Comparing methods with experiment: volume

### SmCo3B2 (P6/mmm)
| source | value | notes |
|---|---|---|
| PET-OMat-S (machine-learned potential) | 11.13 Å³/atom | calculated |
| PBEsol | 10.64 Å³/atom | calculated |
| r2SCAN | 10.99 Å³/atom | calculated |
| lab | 11.29 Å³/atom | diffraction |
| lab | 11.29 Å³/atom | diffraction |

### C6H11N9O10 (P21)
| source | value | notes |
|---|---|---|
| r2SCAN+rVV10 | 9.32 Å³/atom | calculated |
| lab | 9.90 Å³/atom | 173 K, diffraction |

### cotunnite-type ThS2
| source | value | notes |
|---|---|---|
| LDA | 21.27 Å³/atom | calculated |
| PBE0 | 22.32 Å³/atom | calculated |
| PBE | 22.56 Å³/atom | calculated |
| lab | 22.29 Å³/atom | diffraction |
| lab | 22.25 Å³/atom | diffraction |

### Rb5Tl3O (Cmcm)
| source | value | notes |
|---|---|---|
| r2SCAN | 37.84 Å³/atom | calculated |
| lab | 36.78 Å³/atom | 273 K, diffraction |

### GdGa2 (P6/mmm)
| source | value | notes |
|---|---|---|
| r2SCAN | 21.27 Å³/atom | calculated |
| PBE | 21.67 Å³/atom | calculated |
| PBEsol | 20.61 Å³/atom | calculated |
| lab | 21.30 Å³/atom | diffraction |

### uvarovite (Ca3Cr2Si3O12)
| source | value | notes |
|---|---|---|
| PBEsol | 10.72 Å³/atom | calculated |
| HSE06 | 10.8 Å³/atom | calculated |
| PBE0 | 10.8 Å³/atom | calculated |
| lab | 10.79 Å³/atom | diffraction |

### Ba4OI6 (P63mc)
| source | value | notes |
|---|---|---|
| r2SCAN+rVV10 | 39.27 Å³/atom | calculated |
| lab | 38.89 Å³/atom | 150 K, diffraction |

### NaLa2OsO6 (P21/c)
| source | value | notes |
|---|---|---|
| PBE | 13.82 Å³/atom | calculated |
| r2SCAN | 13.46 Å³/atom | calculated |
| HSE06 | 13.45 Å³/atom | calculated |
| lab | 13.38 Å³/atom | 294 K, diffraction |